DFT results

Compound, Symmetry, Case, Method, Remark, Calculated Eg (direct) [eV], experiment
chalcopyrite zinc germanium arsenide, -, -, r2SCAN+D4, -, 0.68, band gap = 1.16 eV (chalcopyrite)
tantalum trichloride, C2/m, -, B3LYP, it relaxed far from the starting structure, 1.84, -
perovskite BaZrS3, Pnma, on the r2SCAN+rVV10 structure, DD-r2SCANH with spin-orbit coupling, -, 1.93, "band gap = 1.78 eV (powder, diffuse reflectance)"
perovskite rubidium cobalt fluoride, -, -, B3LYP, -, 4.87, -